r2SCAN meta-GGA run on trigonal AlIn5As6 (space group P3m1) finished: calculated band gap = 0.39 eV
DFT-LDA run on orthorhombic BiZnI (space group Cmcm), +1.6% uniaxial deformation along [001], cell otherwise fixed finished: lowest optical phonon at the zone centre (negative if imaginary) = 13.12 cm⁻¹
GGA-PBEsol run on monoclinic lithium tantalate (LiTaO3) (space group C2/m) finished: calculated band gap = 3.62 eV [experiment: LiTaO3 (R3c): band gap = 4.5 eV (UV absorption edge)]
GGA-PBEsol run on rhombohedral potassium hexafluoroiodate (KIF6) (space group R-3) finished: calculated band gap = 3.95 eV
PET-OMAD-S+D3(BJ) (machine-learned potential) run on monoclinic Zn2SrCs2Se2S2 (space group C2/m) finished: shear modulus (Hill average) = 19.49 GPa, Young's modulus (Hill average) = 48.81 GPa, highest zone-centre vibration of the computed cell = 322.4 cm⁻¹, energy of mixing from Cs2SrZn2Se4 and Cs2SrZn2S4 in the C2/m structure = -6.161 meV/atom, Poisson's ratio (Hill average) = 0.252, longitudinal speed of sound in a polycrystal = 3.483 km/s
GGA-PBEsol run on cubic Pb5Sn3Rh4 (space group P-43m) finished: bulk modulus = 96 GPa
r2SCAN meta-GGA run on tetragonal CuBaGe3 (space group I4mm) (remark: without LO-TO splitting) finished: top optical phonon = 204 cm⁻¹
SevenNet-0 (machine-learned potential) run on trigonal MoTa5CN5 (space group P3m1) finished: bulk modulus = 314 GPa
r2SCAN meta-GGA run on monoclinic Mg2Sb2Se3SI2 (space group Cm) finished: volume = 27.7 Å³ per atom
r2SCAN+rVV10 run on ZnC2N2S2 (space group C2/m) finished: mean electron mass = 1.15 electron masses
PET-OMat-S (machine-learned potential) run on trigonal Sn2TiVC4 (space group P3m1) finished: shear modulus (Hill average) = 43.69 GPa, Young's modulus (Hill average) = 118.6 GPa, elastic constant C11 = 237.8 GPa, elastic constant C12 = 108.8 GPa, elastic constant C13 = 78.68 GPa, elastic constant C33 = 237.8 GPa
r2SCAN meta-GGA run on orthorhombic indium monosulfide (InS) (space group Pnnm) finished: static permittivity = 13.6
r2SCAN meta-GGA run on cubic Zn4MoZr (space group F-43m), (111) plane strained biaxially by +1%, remaining dimensions unchanged finished: mean distance to the nearest neighbour = 2.655 Å, shortest distance from Zn to its first shell of neighbours = 2.505 Å, longest distance from Zn to its first shell of neighbours = 2.554 Å
r2SCAN meta-GGA run on cubic Bi3Ga4Sb (space group P-43m) finished: density of states within about 0.4 eV of the Fermi level = 0.064 states/eV per atom, highest zone-centre vibration of the computed cell = 197.4 cm⁻¹, energy of mixing from GaSb and GaBi in the F-43m structure = 5.169 meV/atom
HSE06+BSE run on w-boron nitride, under uniaxial strain of -2.4% in the [11-20] direction finished: binding energy of the lowest direct exciton = 0.426 eV, refractive index at 589 nm with excitons = 2.200 [experiment: unstrained BN (hexagonal, P63/mmc): exciton binding energy = 130 meV, or 0.13 eV; unstrained BN (phase not stated): refractive index = 2.117 (at 589 nm, cation coordination 4, mean if anisotropic)]
GGA-PBEsol run on tetragonal MnRbSe2 (space group I-4m2) finished: lowest optical phonon at the zone centre (negative if imaginary) = 75.89 cm⁻¹
HSE06 hybrid DFT run on monoclinic SnHfGe2O8 (space group P2/m) finished: calculated smallest direct gap = 3.265 eV
r2SCAN meta-GGA run on full-Heusler SnCo2Sc, -1.5% equibiaxial strain in (001) finished: density of states within about 0.2 eV of the Fermi level = 0.402 states/eV per atom, mean Fermi velocity = 4.387 10⁵ m/s, spin polarisation near the Fermi level = 34.63 %, largest spin moment on one atom = 0.865 μB, energy relative to the unstrained cell = 5.200 meV/atom, mean in-plane stress, positive in tension = -3.883 GPa [experiment: unstrained SnCo2Sc (Fm-3m): ordered moment = 0.55 μB (for Co, magnetization at 5 K)]
GGA-PBEsol run on tetragonal MgHg2SnTe4 (space group I-4) (remark: doubtful: the cell is unstable against strain in DFT) finished: elastic constant C11 = 41.35 GPa, elastic constant C12 = 32.64 GPa, elastic constant C13 = 32.71 GPa, elastic constant C33 = 41.42 GPa, elastic constant C44 = -12.64 GPa
rVV10 run on Bi3SbS4F4 (space group Pm) (remark: doubtful: the cell and its end members may not have kept one structure) finished: energy of mixing from BiSF and SbSF in the Pnma structure = 0.738 meV/atom
r2SCANh run on ScCd3AlO6 (space group R3m), at 8 GPa finished: calculated smallest direct gap = 1.920 eV
DFT-LDA run on rhombohedral SnLu2Se (space group R-3m), lattice fixed to that of La2SnSe finished: density of states within about 0.2 eV of the Fermi level = 0.230 states/eV per atom, mean Fermi velocity = 4.565 10⁵ m/s
GGA-PBEsol run on cubic Sc4Se3S (space group Pm-3m) finished: shear modulus (Hill average) = 46.14 GPa, Young's modulus (Hill average) = 119.1 GPa, elastic constant C11 = 221.3 GPa, elastic constant C12 = 31.86 GPa, elastic constant C44 = 27.22 GPa, Poisson's ratio (Hill average) = 0.291
mBEEF run on Ti2NbCu6 (space group P6/mmm) finished: density of states within about 0.2 eV of the Fermi level = 0.511 states/eV per atom
optB86b-vdW run on ZrVSb (space group I4/mmm) finished: energy of formation = -0.45 eV per atom
GGA-PBEsol run on VIr5 (space group Cmmm) finished: elastic Debye temperature = 463.0 K
HSEsol run on orthorhombic ZrTi3 (space group Cmmm) finished: calculated band gap = 0.00 eV [experiment: Ti0.75Zr0.25 (alloy, α (hcp), P63/mmc): band gap = 0 eV (a metal, no gap)]
r2SCAN+D3(BJ) run on trigonal InLiCs2F6 (space group P-3m1) (remark: doubtful) finished: hole mass (harmonic mean over directions) = 5.361 m_e
r2SCAN meta-GGA run on rhombohedral Hg3Mg2S4Se (space group R3m) finished: hole mass (harmonic mean over directions) = 0.287 m_e
r2SCAN+D3(BJ) run on triclinic GaAuTe2 (space group P1) (remark: without LO-TO splitting) finished: top optical phonon = 242 cm⁻¹
SevenNet-0 (machine-learned potential) run on rhombohedral PtCuF6 (space group R-3), under uniaxial strain of -2% in the [0001] direction finished: energy relative to the unstrained cell = 0.550 meV/atom, uniaxial stress, positive in tension = -0.664 GPa
HLE17 run on tetragonal TcRb2CsO4 (space group I-4) finished: calculated band gap = 1.00 eV